Compound  Symmetry  Case  measured  Functional  Remark  Result
hexagonal FeIr₃  #194  -  -  DFT-PBEsol  not the ground state  density of states N(E) averaged over approximately EF ± 0.4 eV 1.173 states/eV per atom; spin polarisation near the Fermi level 32.27 %; maximum zone-centre phonon frequency ω_max of the modelled cell 231.8 1/cm; highest spin moment of any atom 2.349 Bohr magnetons
monoclinic Y₂AlInO₆  #8  -  -  DFT-HSE06  -  unit-cell parameter a 6.083 Å; cell length b 10.55 Å; c 11.88 Å; D_calc 5.431 g/cm3; mean nearest-neighbour distance 1.999 Å; cell angle beta (conventional cell) 90.93 deg
tetragonal zinc(II) selenide (ZnSe)  #136  -  ZnSe (zinc blende, F-43m): highest zone-centre phonon = 205 cm⁻¹ (powder, 300 K, Raman scattering)  DFT-PBEsol  without LO-TO splitting  highest phonon wavenumber at q = 0 (without LO–TO splitting) 233 1/cm
monoclinic InAl₄As₂Sb₃  #8  -  -  DFT-PBEsol  -  VRH shear modulus G 30.09 GPa; Young's modulus (Voigt–Reuss–Hill average) 76.78 GPa; Poisson's ratio (Voigt–Reuss–Hill average) 0.276; empirical-model Hv 4.544 GPa; polycrystalline longitudinal sound velocity 4.657 km s⁻¹
rhombohedral Pb₈SSe₃Te₄  #166  -  -  DFT-PBEsol  -  C13 38.83 GPa; C33 70.20 GPa; C44 46.48 GPa; Poisson's ratio (Voigt–Reuss–Hill average) 0.260; polycrystalline longitudinal sound velocity 3.250 km s⁻¹; polycrystalline transverse sound velocity 1.852 km s⁻¹
HgSiSe  Pmn21  -  -  SCAN+rVV10  -  cell volume per atom 24.1 Å³/atom
tetragonal InAl₂As₃  #119  -  -  MACE-MPA-0 (machine-learned potential)  -  minimum optical phonon frequency ω_min at the Γ point (imaginary modes negative) 69.27 1/cm
rhombohedral SnGe₄SSe₄  #160  -1% uniaxial strain along [0001]  -  DFT-PBEsol  doubtful: it relaxed to a cell whose proportions differ from the given one's by over 8%; without LO-TO splitting  highest phonon wavenumber at q = 0 (without LO–TO splitting) 230 1/cm
rhombohedral magnesium germanium nitride (MgGeN₂)  #166  +0.5% uniaxial strain along [11-20]  MgGeN2 (Pna21): band gap = 4.28 eV (film, optical transmittance)  HSE06@PBE  -  computed electronic band gap 3.56 eV
SrMgZrPt2  I-4m2  on the lattice of SrMgTiPt2  -  HSE12s  -  computed electronic band gap 0.00 eV
monoclinic Mg₂Sn₂P₃As  #5  +0.75% biaxial strain in the (001) plane  -  mBJ  -  computed smallest valence-to-conduction band gap at the same k-point 1.849 eV
trigonal Sn₆SiC  #156  -  -  optB88-vdW  -  cell volume per atom 29.8 Å³/atom
NaLaIn2Cl6  R3  -  -  DFT-HSE06  -  formation energy per atom -1.77 eV atom⁻¹
hexagonal Ni₂GaSb  #187  on the lattice of Ni2SnSb  -  DFT-PBEsol  -  electron-phonon resistivity at 300 K 10.5 μΩ·cm
hexagonal tungsten diarsenide (WAs₂)  #187  -  -  DFT (LDA)  -  minimum optical phonon frequency ω_min at the Γ point (imaginary modes negative) 183.1 1/cm
rhombohedral Cs₃SbS₃  #160  -  -  PET-MAD-S 1.6+D3(BJ) (machine-learned potential)  -  VRH shear modulus G 6.92 GPa; Young's modulus (Voigt–Reuss–Hill average) 18.06 GPa; C11 21.03 GPa; C12 6.57 GPa; C13 14.78 GPa; C33 38.77 GPa